Computed values

formula  space group  lab value  functional  cell volume per atom [A^3/atom]
cubic magnesium selenide  Pm-3n  -  r2SCAN+rVV10  32.2
TlYNbO2  Cm  -  r2SCAN meta-GGA  17.5
trigonal MnZnO2  P3m1  -  r2SCAN+U  12.6
orthorhombic-I zirconia  -  ZrO2 (P21/c): volume = 11.70 Å³/atom (diffraction)  DFT (PBEsol)  11.1
Ge5C2F2  P-1  -  r2SCAN+rVV10  17.4
rhombohedral dizirconium carbide  R-3m  -  r2SCAN meta-GGA  17.3
tetragonal ZnMo2W3Hf2  P4/mmm  -  r2SCAN meta-GGA  16.9
PdCrSe3  P-31m  -  r2SCAN+rVV10  19.9